DFT results

According to DFT (r2SCAN), TiWRe2 (Fm-3m, no. 225) has a modulus of elasticity in shear of 160 GPa and a Young's modulus of 408 GPa.
According to r2SCAN+rVV10, a (010)-oriented Dy9S8F11 surface (C2/m, no. 12) (a different cut) has a γ_surf of 0.71 J/m^2.
According to HSEsol, Lu2MgAu2Se5 (P3m1, no. 156) has a computed E_gap of 2.52 eV.
According to phonons at Γ and the response to a field (r2SCAN+rVV10), OsInGa2 (P-421m, no. 113) (temperature: 300, bands: hse06, carriers: holes, doping: 19) has a relative permittivity εr (static, AMSET input) of 27.4 and an effective POP energy of 24 meV.
At the r2SCAN+rVV10 level, a (101)-oriented ordered Hf0.5Ti2.5Te surface (P-4m2, no. 115) shows a γ_surf of 1.36 J/m^2.
According to DFT (r2SCAN), iron silicon sulfide (P-42m, no. 111) has a mass density of 3.18 g/cc, an E_compound − E_competing phases of 19 meV/atom and a cohesive energy per atom of 4.31 eV/atom.
According to r2SCAN, for the best-conducting or the mean polarisation, Cu21OTe16 (Pm) (wavelength: 633, thickness: 10) has a lowest plasmon energy (best-conducting or mean polarization) of 1.94 eV.
At the r2SCAN+rVV10 level, tungsten oxytetrafluoride (I4, no. 79) shows a compression modulus of 24 GPa.
At the hybrid DFT (HSE06) level, Te2O5 (Pna21) shows a total magnetic moment per atom of 0.00 Bohr magnetons per atom.
At the DFT (r2SCAN) level, YGa (Cmcm, no. 63) shows a volume of 23.9 Å^3/atom. When it is measured, the volume is 23.79 Å³/atom (diffraction).
According to BSE on r2SCAN, GaSO3Cl2F (Cm, no. 8) has a F K-edge linear dichroism of 9.14 Mb and an energy of the first F K-edge peak below the conduction band minimum (BSE) of 4.0 eV.
At the DFT (r2SCAN) level, Ti3InN (Pm-3m) shows a formation energy per atom of -0.98 eV/atom.
According to HSEsol, gallium borate (P21, no. 4) has a volume of 10.1 Å^3/atom. In the lab, GaBO3 (R-3c) shows a volume of 8.53 Å³/atom (100 K, diffraction).
According to hybrid DFT (HSE06), CsRh5S8 (C2/m) has a computed minimum direct band gap of 1.74 eV.
According to DFT (r2SCAN), a (100)-oriented LiIn2AsS2 surface (I-4m2, no. 119) has a γ_surf of 0.60 J/m^2.
At the r2SCAN, with independent particles level, BaScO3 (Pm-3m, no. 221) shows a film extinction coefficient at 365 nm of 0.01 and an index of refraction of the film at 365 nm of 1.71.